Computed values

Crystal & Symmetry & System & Functional & Remark & Result & experiment \\
\hline
rhombohedral YNi₂Ge & R-3m, #166 & - & DFT-PBEsol & - & resistivity times mean free path, ρλ (mean over directions) 9.263 10⁻¹⁶ Ω m²; resistivity times mean free path, ρλ (in the basal plane) 7.700 10⁻¹⁶ Ω m²; resistivity times mean free path, ρλ (along c) 15.59 10⁻¹⁶ Ω m²; Poisson's ratio (Hill average) 0.323; longitudinal speed of sound in a polycrystal 4.902 km/s; transverse speed of sound in a polycrystal 2.506 km/s & - \\
tetragonal Ba₂SrMgO & P4/mmm, #123 & - & LAK & - & density of states within about 0.4 eV of the Fermi level 0.738 states/eV per atom & - \\
Pd2GaSi & P4/mmm & - & DFT-r2SCAN & - & resistivity times mean free path, ρλ (in the basal plane) 9.623 10⁻¹⁶ Ω m²; resistivity times mean free path, ρλ (along c) 12.19 10⁻¹⁶ Ω m² & - \\
In4NP3 & R3m & +2% biaxial strain in the (0001) plane & DFT-r2SCAN & - & strain normal to the (0001) plane -1.174 % & - \\
monoclinic Ge₄Sn & C2/m, #12 & - & DFT-PBEsol & - & volume 25.1 Å³ per atom & - \\
monoclinic Ta₂S₅ & C2/c, #15 & - & r2SCAN+D3(BJ)-ATM & without LO-TO splitting & top optical phonon 464 cm⁻¹ & - \\
Ta2CrTiMn2 & C2/m & - & DFT-r2SCAN & doubtful & density 10.77 g/cm³; mean distance to the nearest neighbour 2.616 Å; lattice constant a 8.513 Å; lattice constant b 5.040 Å; lattice constant c 5.007 Å; β of the conventional cell 124.9 ° & - \\
cubic CrIr₃ & Pm-3m, #221 & - & DFT-PBEsol & without LO-TO splitting & top optical phonon 187 cm⁻¹ & - \\
rhombohedral AcRhH₆ & R-3m, #166 & -3% biaxial strain in the (0001) plane & DFT-HSE06 & - & lattice constant a 4.644 Å; lattice constant c 12.36 Å; density 7.248 g/cm³; mean distance to the nearest neighbour 1.756 Å; shortest distance from Rh to its first shell of neighbours 1.636 Å; longest distance from Rh to its first shell of neighbours 1.636 Å & - \\
ZrV5Au2 & P-4m2 & - & DFT-PBEsol & - & bulk modulus 183 GPa & - \\
VAlO3 & R-3 & - & DFT-HSE06 & - & net moment 0.40 μB per atom & - \\
AgAlO2 & Pna21 & -3.6% biaxial strain in the (001) plane, other dimensions held & HISS+SOC & - & theoretical band gap 3.33 eV & unstrained AgAlO2 (Pna21): band gap = 2.83 eV \\
ZrTeHI & R3m & - & DD-RSH-CAM & - & theoretical band gap 1.97 eV & - \\
hexagonal Ba₇CaO₈ & P-6m2, #187 & - & rigid-ion Morse (force field) & - & shear modulus (Hill average) 25.79 GPa; Young's modulus (Hill average) 67.56 GPa; highest zone-centre vibration of the computed cell 489.0 cm⁻¹; Poisson's ratio (Hill average) 0.310; longitudinal speed of sound in a polycrystal 3.989 km/s; transverse speed of sound in a polycrystal 2.095 km/s & - \\
ZrMo2O8 & Pmn21 & +0.8% biaxial strain in the (001) plane & DFT-PBEsol & - & energy relative to the unstrained cell 0.792 meV/atom; mean in-plane stress, positive in tension 0.866 GPa & - \\
trigonal HfSn₂O₆ & P-31m, #162 & - & DFT-r2SCAN & - & theoretical band gap 3.69 eV & - \\
Heusler ScPd2Sn & Fm-3m & +3% uniaxial strain along [001], other dimensions held & DFT-PBEsol & - & resistivity at 300 K 62.3 μΩ cm & unstrained ScPd2Sn (Fm-3m): resistivity = 86.38 μΩ cm (polycrystal, 300 K, ac van der Pauw four-probe) \\
rhombohedral Sn₂GeSi₂ & R-3m, #166 & +1.6% biaxial strain in the (0001) plane & GFN1-xTB (tight binding) & - & lowest optical phonon at the zone centre (negative if imaginary) 18.26 cm⁻¹ & - \\
hexagonal chromium heminitride & P6₃/mmc, #194 & - & PET-MAD-S 1.6 (machine-learned potential) & without LO-TO splitting & top optical phonon 587 cm⁻¹ & - \\
B4 magnesium selenide & - & -4.5% biaxial strain in the (10-10) plane, other dimensions held & DFT-HSE06 & - & lowest optical phonon at the zone centre (negative if imaginary) 49.10 cm⁻¹ & - \\
tetragonal BeOsSn & I4mm, #107 & - & N12 & - & elastic constant C44 138.9 GPa; Poisson's ratio (Hill average) 0.237; longitudinal speed of sound in a polycrystal 5.185 km/s; transverse speed of sound in a polycrystal 3.043 km/s; elastic Debye temperature 415.0 K & - \\
EuPtSn2Si & I4mm & - & DFT-HSE06 & - & bulk modulus 81 GPa & - \\
tetragonal KMnSe₂ & I-4m2, #119 & on the lattice of KMnTe2 & PET-OMat-S (machine-learned potential) & - & lowest optical phonon at the zone centre (negative if imaginary) 29.69 cm⁻¹ & - \\
orthorhombic Pb₂GeSn & Pmm2, #25 & at 3 GPa & r2SCAN+rVV10+SOC & - & density of states within about 0.2 eV of the Fermi level 0.147 states/eV per atom & - \\
monoclinic Sc₂Te₂Se & Cc, #9 & - & optB86b-vdW & - & energy of formation -1.36 eV per atom & - \\
trigonal LaScNi₂Sn₂ & P-3m1, #164 & +2.25% shear strain between [11-20] and [0001] & DFT-HSE06 & - & lowest optical phonon at the zone centre (negative if imaginary) 87.57 cm⁻¹ & - \\
cubic BaSrIn & F-43m, #216 & - & rSCAN & - & energy of formation -0.33 eV per atom & - \\
cubic perovskite SrNbO₃ & Pm-3m, #221 & - & DFT-HSE06 & - & density of states within about 0.4 eV of the Fermi level 0.206 states/eV per atom; highest zone-centre vibration of the computed cell 763.6 cm⁻¹ & - \\
tetragonal Li₂ScGaTe₄ & I-4, #82 & - & DFT-PBEsol & - & bulk modulus 27 GPa & - \\
trigonal MgAgCl₃ & P-31m, #162 & +2.4% biaxial strain in the (11-20) plane & DFT-r2SCAN & without LO-TO splitting & top optical phonon 297 cm⁻¹ & - \\
cubic BaSr₃O₄ & Pm-3m, #221 & at 8 GPa & N12-SX & - & theoretical smallest direct gap 3.772 eV & - \\
Ba2CrSbO6 & Fm-3m & +1.5% biaxial strain in the (111) plane, other dimensions held & PET-OMat-S (machine-learned potential) & - & energy relative to the unstrained cell 6.286 meV/atom; mean in-plane stress, positive in tension 4.733 GPa & - \\